Simulation summary

B1 indium monoselenide, uniaxial strain ∥ [001]: +2% by DFT (r2SCAN) → cell volume per atom 25 A^3/atom
Sc3As2S in Immm by DFT (PBEsol) → cell volume per atom 19 A^3/atom
WTl₆O₁₂ in #148 by DFT (r2SCAN) → cell volume per atom 14 A^3/atom
WNiS₄ in #13 by BEEF-vdW → cell volume per atom 17 A^3/atom
Cd3ZnO4 in P-43m by AM05 → cell volume per atom 15 A^3/atom
alpha-quartz SiO2 in P3221 by hybrid DFT (HSE06) → cell volume per atom 13 A^3/atom [experiment: volume 12.58 Å³/atom (298 K, diffraction)]
SrAgPtSi2 in I-4m2 by rMS-RPBEl → cell volume per atom 19 A^3/atom
VMo₂Ti in #216 by hybrid DFT (HSE06) → cell volume per atom 15 A^3/atom
Ga4SnSb2Te in I-42m, at 2 GPa by DFT (r2SCAN) → cell volume per atom 28 A^3/atom
SrSbH in #160 by WC → cell volume per atom 25 A^3/atom
AlBiO₃ in #99, at 5 gigapascals by PBEsol+D3(BJ) → cell volume per atom 10 A^3/atom
GaZn₂Ti₃ in #123, ε_biax = -0.75% in the (001) plane by HISS → cell volume per atom 15 A^3/atom
LaNa₂O₆I in #148, ε_biax = -1% in the (11-20) plane by r2SCAN+rVV10 → cell volume per atom 14 A^3/atom
LaRhSi in P4/nmm by DFT (r2SCAN) → cell volume per atom 22 A^3/atom
ordered PbGe₀.₅Sn₀.₅ in #156 by hybrid DFT (HSE06) → cell volume per atom 35 A^3/atom
Os₂TbSi₂ in #139 by DFT (PBEsol) → cell volume per atom 16 A^3/atom [experiment: volume 16.62 Å³/atom (diffraction)]
Sc₂PN in #123 by hybrid DFT (HSE06) → cell volume per atom 15 A^3/atom
CIN in #160, at 4 gigapascals by PET-MAD-S 1.6+D3(BJ) (machine-learned potential) → cell volume per atom 20 A^3/atom
B11 AgTi in #129 by PET-OMat-S (machine-learned potential) → cell volume per atom 17 A^3/atom [experiment: AgTi (P4/mmm): volume 17.17 Å³/atom (diffraction)]
CdCu₂GeTe₂Se₂ in #42 by hybrid DFT (HSE06) → cell volume per atom 26 A^3/atom
HfZn₂O₄ in #55 by PET-MAD-S 1.6 (machine-learned potential) → cell volume per atom 12 A^3/atom
Cd₃STe₂ in #36 by DFT (PBEsol) → cell volume per atom 31 A^3/atom
TaNbV2O10 in Amm2 by hybrid DFT (HSE06) → cell volume per atom 15 A^3/atom
ordered ZrTa₀.₅Nb₀.₅Ge in #71, ε_biax = +3% in the (001) plane by PET-OMat-S (machine-learned potential) → cell volume per atom 20 A^3/atom
ordered AgIn₀.₅Ga₀.₅Te₀.₅Se₁.₅ in #1 by HISS → cell volume per atom 28 A^3/atom
Sn2SiGeO8 in I-4m2 by r2SCAN+D3(BJ)-ATM → cell volume per atom 11 A^3/atom
Mg2BeS3 in Cc by r2SCAN+D3(BJ)-ATM → cell volume per atom 19 A^3/atom
HgPb₄S₂Se₃ in #160 by hybrid DFT (HSE06) → cell volume per atom 36 A^3/atom
CuRuHfSi₂ in #119, ε_biax = +1.5% in the (001) plane by TM → cell volume per atom 15 A^3/atom
TaScB₄ in #191 by OFR2 → cell volume per atom 9 A^3/atom
ZnSnAs₂ (zinc tin arsenide) in #160 by PET-OMat-S (machine-learned potential) → cell volume per atom 26 A^3/atom [experiment: ZnSnAs2 (I-42d): volume 25.04 Å³/atom (diffraction)]
RhCdTlBr₆ in #149 by hybrid DFT (HSE06) → cell volume per atom 34 A^3/atom